Calculated properties

Q: What does rev-vdW-DF2 give for C8H6O4 (P-1) (at 1 GPa)?
A: The average volume per atom is 8.8 Å³ per atom.
When C8H6O4 (P-1) at ambient pressure is measured, the volume is 9.85 Å³/atom (298 K, diffraction).

Task: estimate the optB88-vdW result for Ca2AgCuS2F2 (P-4m2).
Answer: average volume per atom 16.2 Å³ per atom

Task: estimate the HSE result for Mg3YTe4 (Cmmm).
Answer: average volume per atom 27.4 Å³ per atom

Q: What does r2SCAN+D3(BJ) give for CS14 (R-3m) (at 3 GPa)?
A: The average volume per atom is 21.8 Å³ per atom.
Experiment gives CS14 (R-3m) at ambient pressure a volume of 25.30 Å³/atom (diffraction).

Q: What does SevenNet-0 (machine-learned potential) give for CuLi2InF6 (R3)?
A: The average volume per atom is 11.9 Å³ per atom.

Q: What does mBEEF give for In₄Rh₃ (R3̄m)?
A: The average volume per atom is 18.1 Å³ per atom.

Task: estimate the r²SCAN result for BiCa₂O₆Pb (R3).
Answer: average volume per atom 14.7 Å³ per atom

Task: estimate the HSE result for ordered PtGeTe₀.₅Se₀.₅ (P2₁) (uniaxial strain ε = +2% along [010]).
Answer: average volume per atom 19.6 Å³ per atom

Task: estimate the GGA-PBEsol result for N₃NbTi₂ (Immm).
Answer: average volume per atom 9.7 Å³ per atom

Task: estimate the GGA-PBEsol result for BiSbTl₂ (P4̄m2).
Answer: average volume per atom 38.5 Å³ per atom

Task: estimate the PET-MAD-S 1.6 (machine-learned potential) result for Ag₂O₄SiZn (Pc).
Answer: average volume per atom 13.0 Å³ per atom
In experiments on it, the volume is 12.98 Å³/atom (diffraction).

Q: What does BEEF-vdW give for C₃LuNY₇ (R3m) (pressure: 3 GPa)?
A: The average volume per atom is 21.2 Å³ per atom.

Q: What does DFT-LDA give for CoCuPt₂ (P4/mmm)?
A: The average volume per atom is 12.8 Å³ per atom.

Q: What does SevenNet-l3i5 (machine-learned potential) give for Ni₂RhRu₂Ti₅ (R3̄m)?
A: The average volume per atom is 14.5 Å³ per atom.

Task: estimate the PET-OMat-S (machine-learned potential) result for wurtzite BP.
Answer: average volume per atom 11.8 Å³ per atom
Experimentally, BP (F-43m) has a volume of 11.68 Å³/atom (diffraction).

Task: estimate the MS-B86bl result for ErPdBi (F-43m).
Answer: average volume per atom 24.7 Å³ per atom